{"compound": "CA2 (CaAl4O7)", "space_group": "C2/c", "system": "Ge atom occupying an O lattice site (site 1 of 4), 1 in 28", "method": "DD-r²SCANH", "computed widest gap near the Fermi level [eV]": 4.312, "computed gap between filled and empty levels [eV]": 4.312}
{"compound": "calcium tellurate (CaTeO4)", "space_group": "I41/a", "system": "neutral O vacancy, 24-atom cell", "method": "DFT-LDA", "computed widest gap near the Fermi level [eV]": 2.125, "computed gap between filled and empty levels [eV]": 2.125}
{"compound": "CdZn2S3", "space_group": "Cm", "system": "In atom occupying a Cd lattice site (site 2 of 2), 1 in 6", "method": "HSE06 hybrid DFT", "remark": "doubtful: the moment doesn't fit the electron count, so bands are partly filled on this k-mesh", "computed widest gap near the Fermi level [eV]": 2.099, "computed gap between filled and empty levels [eV]": 0.000, "net spin moment of the cell [μB]": 0.750, "largest spin moment on one atom [μB]": 0.234}
{"compound": "Mg2SiO4", "space_group": "Fd-3m", "method": "AM05+U", "computed widest gap near the Fermi level [eV]": 5.097, "computed gap between filled and empty levels [eV]": 5.097, "experiment": "Mg2SiO4 (forsterite, Pnma): band gap 8.8 eV (298 K, approximate value)"}
{"compound": "scrutinyite (lead(IV) oxide)", "system": "Nb atom occupying a Pb lattice site, 25% Nb", "method": "HSE06 hybrid DFT", "computed widest gap near the Fermi level [eV]": 1.126, "computed gap between filled and empty levels [eV]": 0.000, "experiment": "undoped PbO2 (β, P42/mnm): optical gap 1.7 eV"}
{"compound": "Mn2VPO7", "space_group": "Cm", "system": "neutral interstitial Li atom, 33-atom cell", "method": "r2SCAN meta-GGA", "remark": "doubtful", "computed widest gap near the Fermi level [eV]": 0.274}
{"compound": "La2SnO5", "space_group": "Pbam", "method": "DD-PBE0", "computed widest gap near the Fermi level [eV]": 4.143, "computed gap between filled and empty levels [eV]": 4.143}
{"compound": "Rb2Ni3S4", "space_group": "Fmmm", "system": "neutral S vacancy, 36-atom cell", "method": "GW (G₀W₀@PBEsol)", "computed widest gap near the Fermi level [eV]": 1.489, "computed gap between filled and empty levels [eV]": 1.489}
{"compound": "Ti2Pd2InSb", "space_group": "Fdd2", "system": "neutral Ti vacancy, 24-atom cell", "method": "N12", "computed widest gap near the Fermi level [eV]": 0.341, "computed gap between filled and empty levels [eV]": 0.000}
{"compound": "CoB2SnO6", "space_group": "R-3", "system": "Sb atom occupying a Sn lattice site, 1 in 4", "method": "HSE06 hybrid DFT", "remark": "doubtful", "computed widest gap near the Fermi level [eV]": 1.524}
{"compound": "Sn4PtSe10", "space_group": "P-3m1", "system": "neutral antisite Pt on the Sn sublattice (site 1 of 2), 45-atom cell", "method": "r2SCAN meta-GGA", "computed widest gap near the Fermi level [eV]": 0.250, "computed gap between filled and empty levels [eV]": 0.250}
{"compound": "AgZn2AlSe4", "space_group": "I-42m", "system": "Br atom occupying a Se lattice site, 1 in 16", "method": "HSE06 hybrid DFT", "computed widest gap near the Fermi level [eV]": 2.067, "computed gap between filled and empty levels [eV]": 0.000}
{"compound": "geikielite (magnesium metatitanate)", "method": "DD-r²SCANH", "computed widest gap near the Fermi level [eV]": 6.173, "computed gap between filled and empty levels [eV]": 6.173, "experiment": "band gap 3.7 eV (geikielite)"}
{"compound": "Re2SSe3", "space_group": "P-1", "system": "Sb atom occupying a Se lattice site (site 2 of 3), 1 in 18", "method": "HSE06+D3(BJ)", "computed widest gap near the Fermi level [eV]": 0.799, "computed gap between filled and empty levels [eV]": 0.000}
{"compound": "La4Y2O9", "space_group": "P1", "system": "F atom occupying an O lattice site (site 8 of 9), 1 in 18", "method": "HISS", "computed widest gap near the Fermi level [eV]": 4.283, "computed gap between filled and empty levels [eV]": 1.343, "net spin moment of the cell [μB]": 1, "largest spin moment on one atom [μB]": 0.064}
{"compound": "beta-tellurium trioxide", "system": "Rh atom occupying a Te lattice site, 1 in 8", "method": "r2SCAN meta-GGA", "computed widest gap near the Fermi level [eV]": 0.665, "computed gap between filled and empty levels [eV]": 0.665, "experiment": "undoped TeO3 (VF3-type rhombohedral (phase I, beta-TeO3), R-3c): band gap 3.25 eV (powder)"}
{"compound": "LiZrRhPb", "space_group": "F-43m", "system": "Sb atom occupying a Pb lattice site, 1 in 8", "method": "r2SCAN meta-GGA", "computed widest gap near the Fermi level [eV]": 1.333, "computed gap between filled and empty levels [eV]": 0.000}
{"compound": "Cs2Cd2SPo2", "space_group": "C2/m", "system": "neutral Cd interstitial, 28-atom cell", "method": "DD-RSH-CAM", "computed widest gap near the Fermi level [eV]": 1.213, "computed gap between filled and empty levels [eV]": 1.213}
{"compound": "ScTaCo2Bi2", "space_group": "Pmn21", "system": "Hf substituting for Sc, 1 in 4", "method": "mBJ", "computed widest gap near the Fermi level [eV]": 0.818, "computed gap between filled and empty levels [eV]": 0.000}
{"compound": "CaPb4S5", "space_group": "I4/m", "system": "neutral antisite Ca on the Pb sublattice, 40-atom cell", "method": "r2SCAN meta-GGA", "computed widest gap near the Fermi level [eV]": 1.492, "computed gap between filled and empty levels [eV]": 1.492}
{"compound": "cubic CaSiO3 perovskite", "space_group": "Pm-3m", "system": "Sr substituting for Ca, 12.5% Sr", "method": "DD-RSH-CAM", "computed widest gap near the Fermi level [eV]": 7.492, "computed gap between filled and empty levels [eV]": 7.492}
{"compound": "Ba2WO3F4", "space_group": "Cc", "system": "H substituting for O (site 2 of 3), 1 in 12", "method": "HSE06 hybrid DFT", "computed widest gap near the Fermi level [eV]": 3.070, "computed gap between filled and empty levels [eV]": 2.349, "net spin moment of the cell [μB]": 1, "largest spin moment on one atom [μB]": 0.394}
{"compound": "anatase titania", "space_group": "I41/amd", "system": "Rh atom occupying a Ti lattice site, 1 in 10", "method": "r2SCAN meta-GGA", "remark": "doubtful: the run may have ended in a false, metastable or unconverged electronic or spin state", "computed widest gap near the Fermi level [eV]": 1.521, "computed gap between filled and empty levels [eV]": 0.000, "experiment": "undoped TiO2 (anatase, I41/amd): band gap 3.2 eV"}
{"compound": "Al6P3As2Sb", "space_group": "Cm", "method": "DD-RSH-CAM", "computed widest gap near the Fermi level [eV]": 1.583, "computed gap between filled and empty levels [eV]": 1.583}
{"compound": "In5Ga3P4As4", "space_group": "Cm", "method": "HISS", "computed widest gap near the Fermi level [eV]": 1.405, "computed gap between filled and empty levels [eV]": 1.405}
{"compound": "CsLuTe2", "space_group": "R-3m", "system": "neutral Cs vacancy, 28-atom cell", "method": "HSE06 hybrid DFT", "computed widest gap near the Fermi level [eV]": 2.071, "computed gap between filled and empty levels [eV]": 0.000}
{"compound": "PbCd3S3Se", "space_group": "Cm", "system": "neutral Se vacancy (site 2 of 2), 32-atom cell", "method": "TPSSh", "computed widest gap near the Fermi level [eV]": 1.376, "computed gap between filled and empty levels [eV]": 1.376}
{"compound": "HfTiSnS6", "system": "neutral S vacancy (site 1 of 2) in a sheet, 36-atom cell", "method": "HSE06 hybrid DFT", "computed widest gap near the Fermi level [eV]": 1.165, "computed gap between filled and empty levels [eV]": 1.165}
{"compound": "Bi3InSe6", "space_group": "Cmc21", "system": "Ga atom occupying an In lattice site, 1 in 4", "method": "HSE06 hybrid DFT", "computed widest gap near the Fermi level [eV]": 1.468, "computed gap between filled and empty levels [eV]": 1.468, "experiment": "Bi1.5In0.5Se3 (alloy, R-3m): band gap 0.6 eV (film, optical)"}
{"compound": "FeSi2", "space_group": "Cmce", "system": "Os substituting for Fe (site 2 of 2), 1 in 8", "method": "GW (G₀W₀@PBEsol)", "computed widest gap near the Fermi level [eV]": 1.050, "computed gap between filled and empty levels [eV]": 1.050, "experiment": "undoped FeSi2 (beta (orthorhombic), Cmce): band gap 0.81 eV (single crystal, 4 K, optical transmission)"}
{"compound": "In2Al6SnSb7", "space_group": "C2", "system": "close pair", "method": "r2SCAN meta-GGA", "computed widest gap near the Fermi level [eV]": 0.926, "computed gap between filled and empty levels [eV]": 0.000}
{"compound": "chalcopyrite silver aluminum diselenide", "system": "Te atom occupying a Se lattice site, 1 in 16", "method": "HSE12s", "computed widest gap near the Fermi level [eV]": 2.360, "computed gap between filled and empty levels [eV]": 2.360, "experiment": "undoped AgAlSe2 (I-42d): band gap 2.55 eV"}